According to HSE06+D3, SnMn3 (P63/mmc) (remark: D3 may have made this false; in its own antiferromagnetic order) has a net spin moment of 0.00 Bohr magnetons per atom. According to HSE06, Reuss's bound, as under hydrostatic pressure, TbPO4 (I41/amd) has a bulk elastic modulus of 141 GPa. At the r²SCAN0 level, Tl3AsS4 fangite shows a theoretical minimum direct energy gap of 3.46 eV. In experiments on it, the band gap is 1.8 eV. According to rVV10, CsLaP4O12 (P21) has an enthalpy of formation of -2.52 eV atom⁻¹. According to rVV10, orthorhombic lanthanum rhodate has an a-axis length of 5.886 Å, a cell parameter along the b axis of 7.979 Å and a cell length c of 5.561 Å. Measurements on it find a = 3.94 Å (perovskite, only a listed, on the paper's own axes). According to B3LYP, TmNi2B2C (thulium nickel borocarbide) (I4/mmm) has a ΘD of 435 K. Experiment gives TmNi2B2C (phase not stated) a Debye temperature of 320 K (1.5 to 400 K, calorimetric, specific heat). According to r²SCANh, alpha-phosphorus sesquisulfide has a volume of 27.1 A^3/atom. When it is measured, the volume is 24.29 Å³/atom (diffraction). At the vdW-DF2 level, carobbiite (potassium fluoride) shows a single-crystal elastic constant C33 of 75.7 GPa, a single-crystal elastic constant C44 of 13.1 GPa and a single-crystal elastic constant C66 of 13.1 GPa. When it is measured, the C44 is 12.32 GPa (single crystal, 300 K). At the HSE06 level, half-Heusler titanium nickel tin (F-43m) shows a theoretical band gap Eg of 0.61 eV. According to G0W0 from r²SCAN, TlBiTe2 (thallium bismuth telluride) (R-3m) (cell and ions relaxed in r2SCAN+rVV10) has a theoretical minimum direct energy gap of 0.78 eV. According to BEEF-vdW, Reuss's bound, as under hydrostatic pressure, YAB (YAB) has a bulk elastic modulus of 176 GPa. At the r²SCANh level, ZnYCsSe3 (Cmcm) shows a theoretical minimum direct energy gap of 3.23 eV. As measured, it has a band gap of 2.41 eV (orthorhombic, single crystal, (010) face).